Lattice constant a, by material and method

EuPd2Al3 (P6/mmm). Experiment gives 9.46 Å (diffraction). Calculations give 9.566 Å with PBE+U.

Sr2Cu2ZnO2Se2 (I4/mmm). Experiment gives 4.065 Å (powder neutron diffraction). Calculations give 4.051 Å with r²SCAN, 4.038 Å with GGA-PBEsol and 4.063 Å with HSE06.

Nd3Ga3Ge2O10S3 (P-62c). Measurements give 10.016 Å (hexagonal, single crystal). Calculations give 10.07 Å with PBE0, 10.02 Å with GGA-PBEsol and 9.905 Å with LDA.

LuRe2 (P63/mmc). Experiment gives 5.335 Å (MgZn2 type (C14)). Calculations give 5.34 Å with r²SCAN.